Simulation summary

[PBEsol] CFe3Ti in Pm-3m, Hf on the Ti site (Hf_Ti), 1 in 8: electronic DOS in a window of about ±0.4 eV centered on the Fermi energy = 0.668 states/eV per atom
[LDA] Br2IK in R-3m: calculated largest Eg near the Fermi energy = 1.493 eV, calculated E_LUMO − E_HOMO = 1.493 eV
[PBEsol] Ag3PSe4 in Pmn21, Al on the P site (Al_P), 1 in 4: substitution energy E_sub = -1.1 eV
[PBEsol] PdRh5Y6 in Cmmm, (010) facet, 21.5 Å film: electronic DOS in a window of about ±0.2 eV centered on the Fermi energy = 0.555 states/eV per atom
[HSE06] Li3LaAs2, (10-10) film, about 11 Å thick, with Na for the outermost Li: calculated Eg^dir = 0.579 eV
[r2SCAN] Al2NbO8Ta in C2, neutral O vacancy defect (Vac_O) (site 2 of 4), 24-atom cell: calculated largest Eg near the Fermi energy = 2.073 eV, calculated E_LUMO − E_HOMO = 1.089 eV
[PBEsol] AuInPd4 in C2/m: lowest zone-center optical phonon frequency (negative if imaginary) = 98.93 cm-1
[r2SCAN] Ge2S6SiSnTe2 in P1: CBM effective mass = 0.84 m_0
[HSE06] Pb3S2Se3Sn2 in R3m, (11-20) facet, 8.4 Å film (remark: doubtful: the cells may differ in a second way, such as a distortion that only some of them made, so their differences needn't come from the stated change): calculated band gap = 1.5 eV
[LDA] Al2SSe2 in Imm2, (100) surface, 11.4 Å film: calculated Eg^dir = 2.421 eV
[HSEsol] BaI4O12Pd in P1, F on the O site (F_O) (site 4 of 12), 8.33% F: calculated largest Eg near the Fermi energy = 1.703 eV, calculated E_LUMO − E_HOMO = 1.703 eV, M_tot per cell = 1 μB, max. atomic spin moment ms = 0.478 μB [observed: undoped BaI4O12Pd (P1): band gap = 1.97 eV (UV-vis diffuse reflectance)]
[PBEsol] Zr6GeSb2 in P-62m, (10-10) surface, 19.5 Å film: E_surf = 1.7 J/m²
[HSE06] N2ScY in P-3m1, neutral N vacancy defect (Vac_N) (next to 3 Sc and 3 Y), 48-atom cell: calculated largest Eg near the Fermi energy = 0.731 eV, calculated E_LUMO − E_HOMO = 0.000 eV
[SevenNet-l3i5 (machine-learned potential)] KNaO2Tl2 in Cm: K0 = 19 GPa
[HSE06+D3(BJ)] H3LiO2 in C2/m, F on the O site (F_O) (3-fold site), 1 in 16 (remark: doubtful: a missing or small moment may come from starting with too little spin, or none): calculated largest Eg near the Fermi energy = 5.615 eV, calculated E_LUMO − E_HOMO = 0.000 eV
[r2SCAN] CuSr2, (110)-cut slab, about 8 Å thick, with Pd for the outermost Cu: work function φ = 2.6 eV